{"formula": "InAl5P6", "sg": "Cm", "case": "-3% uniaxial strain along [010]", "xc": "r2SCAN+rVV10", "calculated smallest direct gap [eV]": 2.269}
{"formula": "calcite-type zinc carbonate", "case": "-3.6% uniaxial strain along [0001]", "xc": "AM05", "calculated smallest direct gap [eV]": 4.853}
{"formula": "BiSbTe3", "case": "two-dimensional structure, +3% biaxial strain in its plane", "xc": "PBE", "calculated smallest direct gap [eV]": 0.937}
{"formula": "GeSi15", "sg": "Amm2", "xc": "AM05", "calculated smallest direct gap [eV]": 0.605}
{"formula": "hexagonal chromium disilicide", "measured": "smallest direct gap = 0.67 eV (optical absorption)", "xc": "r2SCAN", "calculated smallest direct gap [eV]": 0.792}
{"formula": "LaY5O9", "sg": "Cm", "case": "-0.8% biaxial strain in the (001) plane", "xc": "r2SCAN", "calculated smallest direct gap [eV]": 4.481}
{"formula": "FeAs2", "sg": "Pnnm", "case": "on the lattice of RuAs2", "xc": "GW (G₀W₀@PBE)", "remark": "doubtful: the step to a band edge, which was taken from another method's bands, may not hold here", "calculated smallest direct gap [eV]": 0.427}
{"formula": "zinc telluride", "case": "+1% biaxial strain in the (001) plane", "measured": "unstrained ZnTe (cubic, F-43m): band gap = 2.25 eV (300 K)", "xc": "HSE06@PBE", "calculated smallest direct gap [eV]": 1.799}
{"formula": "ThO2", "sg": "I41/amd", "measured": "ThO2 (Fm-3m): band gap = 5.75 eV", "xc": "PBE0", "calculated smallest direct gap [eV]": 5.340}
{"formula": "CsCl-type rubidium bromide", "sg": "Pm-3m", "measured": "RbBr (Fm-3m): band gap = 7.7 eV (single crystal)", "xc": "GW (G₀W₀@LDA)", "calculated smallest direct gap [eV]": 6.502}
{"formula": "chalcopyrite magnesium silicon nitride", "sg": "I-42d", "case": "+0.8% uniaxial strain along [001]", "measured": "MgSiN2 (Pna21): smallest direct gap = 6.35 eV (film, optical transmittance)", "xc": "PBE", "calculated smallest direct gap [eV]": 3.721}
{"formula": "NbW2ReS8", "sg": "Pmm2", "xc": "HSE06@PBE", "calculated smallest direct gap [eV]": 1.742}